Au2 In1 Nd1 (space group Fm-3m)
functional: r2SCAN meta-GGA
volume: 22.3 Å³ per atom
observed: volume 21.71 Å³/atom (diffraction)

At3 Cl3 Zr2 (space group Amm2)
functional: r2SCAN+rVV10
volume: 35.2 Å³ per atom

Cl3 Cs2 Li1 (space group C2/c)
functional: r2SCAN+rVV10
volume: 32.5 Å³ per atom

BaYCu10 (space group Pmmm)
functional: r2SCAN meta-GGA
volume: 15.6 Å³ per atom

Ca1 Pd3 (space group I4/mmm)
functional: r2SCAN meta-GGA
volume: 17.1 Å³ per atom

Cu2 F7 Na1 Rb2 (space group I4/mmm)
functional: r2SCAN+U
volume: 14.8 Å³ per atom

Sr2Rh2ZnIn (space group Ibam)
functional: r2SCAN meta-GGA
volume: 23.8 Å³ per atom

Cr1 Ir9 V2 (space group P4/mmm)
functional: r2SCAN meta-GGA
volume: 13.8 Å³ per atom

C11H23N3OS2 (space group P-1)
functional: r2SCAN+rVV10
volume: 8.3 Å³ per atom

La2 Rh3 Si4 Zn1 (space group P-4m2)
functional: r2SCAN meta-GGA
volume: 17.8 Å³ per atom

Al1 Ca1 Ir1 Zn1 (space group C2/m)
functional: r2SCAN meta-GGA
volume: 19.6 Å³ per atom

Ba1 Ge1 Sn1 Zn2 (space group I4mm)
functional: r2SCAN meta-GGA
volume: 23.8 Å³ per atom

Ge1 Te3 (space group Pmm2)
functional: r2SCAN+rVV10
volume: 30.1 Å³ per atom

Ni8 Pt2 Ru1 (space group P-1)
functional: r2SCAN meta-GGA
volume: 11.9 Å³ per atom

AgTiTe3 (space group P21/m)
functional: r2SCAN+rVV10
volume: 27.7 Å³ per atom

Y3AsS2 (space group Immm)
functional: r2SCAN meta-GGA
volume: 22.3 Å³ per atom

W2Rh9Pt (space group P4/mmm)
functional: r2SCAN meta-GGA
volume: 14.1 Å³ per atom

Ir1 Pt4 Zn5 (space group P4/mmm)
functional: r2SCAN meta-GGA
volume: 14.1 Å³ per atom

La8In2Bi (space group C2/m)
functional: r2SCAN meta-GGA
volume: 33.4 Å³ per atom

Ca3ZnO (space group Pm-3m)
functional: r2SCAN meta-GGA
volume: 22.2 Å³ per atom

In3 Rh4 Y1 (space group P4/mmm)
functional: r2SCAN meta-GGA
volume: 17.2 Å³ per atom

Mn15 O28 (space group P-1)
functional: r2SCAN+U
volume: 11.5 Å³ per atom

Au6 Cu3 Zn2 (space group P-1)
functional: r2SCAN meta-GGA
volume: 15.3 Å³ per atom

BaPtSb (space group I41md)
functional: r2SCAN+rVV10
volume: 28.7 Å³ per atom